Calculations on LaYTa2O8 in C2 with MACE-MPA-0+D3(BJ) (machine-learned potential) (remark: without LO-TO splitting) yield a highest optical phonon frequency at Γ of 783 cm⁻¹.
With DFT-PBE, we obtain for WN2 (tungsten dinitride) in #194 (+2.4% [0001] uniaxial strain) (remark: without LO-TO splitting) a highest optical phonon frequency at Γ of 1001 cm⁻¹.
Calculations on SnSiC2 in R3m (+2.4% biaxial strain in the (0001) plane) with PBEsol+D3 (remark: without LO-TO splitting) yield a highest optical phonon frequency at Γ of 804 cm⁻¹.
Calculations on SrCaO2 in #166 with rigid-ion Morse (force field) (remark: without LO-TO splitting) yield a highest optical phonon frequency at Γ of 509 cm⁻¹.
With PET-OMAD-S (machine-learned potential), we obtain for Ba2Hf2SiCl5 in #71 (remark: without LO-TO splitting) a highest optical phonon frequency at Γ of 433 cm⁻¹.
With BKS (force field), we obtain for SiO2 (silica) in #33 (+0.8% [001] uniaxial strain) (remark: doubtful: it relaxed to a cell whose proportions differ from the given one's by over 8%; without LO-TO splitting) a highest optical phonon frequency at Γ of 1262 cm⁻¹. In experiments on unstrained SiO2 (P42/mnm), the highest zone-centre phonon is 966.2 cm⁻¹ (Raman).
With DFT-PBE, we obtain for Rh2O3 in R-3c (+3% biaxial strain in the (0001) plane) (remark: without LO-TO splitting) a highest optical phonon frequency at Γ of 555 cm⁻¹.
With WC, we obtain for Li2NbSe2 in #115 (remark: without LO-TO splitting) a highest optical phonon frequency at Γ of 410 cm⁻¹.
With MACE-MPA-0 (machine-learned potential), we obtain for Pt3Cd3Ga2 in #25 (remark: without LO-TO splitting) a highest optical phonon frequency at Γ of 252 cm⁻¹.
Calculations on ScPO4 in I-4 with DFT-PBEsol (remark: without LO-TO splitting) yield a highest optical phonon frequency at Γ of 1075 cm⁻¹.
With DFT-PBE, we obtain for InGaAlN3 in #44 (remark: without LO-TO splitting) a highest optical phonon frequency at Γ of 668 cm⁻¹.
With PBE+D3(BJ), we obtain for CuPt-ordered InGaSb2 in R3m (remark: without LO-TO splitting) a highest optical phonon frequency at Γ of 208 cm⁻¹.
Calculations on MgCdGe in I-4m2 with SevenNet-0 (machine-learned potential) (remark: doubtful: it relaxed to a cell whose proportions differ from the given one's by over 8%; without LO-TO splitting) yield a highest optical phonon frequency at Γ of 249 cm⁻¹.
With DFT-PBEsol, we obtain for ZrN (zirconium nitride) in #225 (same cell size and shape as TiN) (remark: without LO-TO splitting) a highest optical phonon frequency at Γ of 742 cm⁻¹.
With PET-OMat-S (machine-learned potential), we obtain for Cd3HgSTe3 in #156 (remark: without LO-TO splitting) a highest optical phonon frequency at Γ of 249 cm⁻¹.
With vdW-DF2, we obtain for ε-titanium hydride (remark: without LO-TO splitting) a highest optical phonon frequency at Γ of 1336 cm⁻¹.
Calculations on CdI2-type magnesium iodide in #164 ([1-100], [11-20] shear strain component = +1.12%) with PBE+D3(BJ) (remark: without LO-TO splitting) yield a highest optical phonon frequency at Γ of 267 cm⁻¹.
With DFT-PBE, we obtain for a nanosheet of AsI3 (arsenic triiodide) (remark: without LO-TO splitting) a highest optical phonon frequency at Γ of 206 cm⁻¹.
Calculations on a sheet of NbSe2 (+1.5% biaxial strain in its plane) with MACE-MPA-0 (machine-learned potential) (remark: without LO-TO splitting) yield a highest optical phonon frequency at Γ of 287 cm⁻¹.
Calculations on InScAl2N4 in #156 with PET-MAD-S 1.6 (machine-learned potential) (remark: without LO-TO splitting) yield a highest optical phonon frequency at Γ of 825 cm⁻¹.
Calculations on CoCl2 (cobalt chloride) in #164 (same cell size and shape as CoBr2) with r2SCAN+rVV10 (remark: without LO-TO splitting) yield a highest optical phonon frequency at Γ of 233 cm⁻¹.
Calculations on Ge2S3Te in #46 with MACE-MPA-0 (machine-learned potential) (remark: without LO-TO splitting) yield a highest optical phonon frequency at Γ of 289 cm⁻¹.
Calculations on Bi2InGaO6 in P-6m2 with DFT-PBE (remark: without LO-TO splitting) yield a highest optical phonon frequency at Γ of 637 cm⁻¹.
With PET-OMAD-S (machine-learned potential), we obtain for TaV3C4 in #65 (remark: without LO-TO splitting) a highest optical phonon frequency at Γ of 770 cm⁻¹.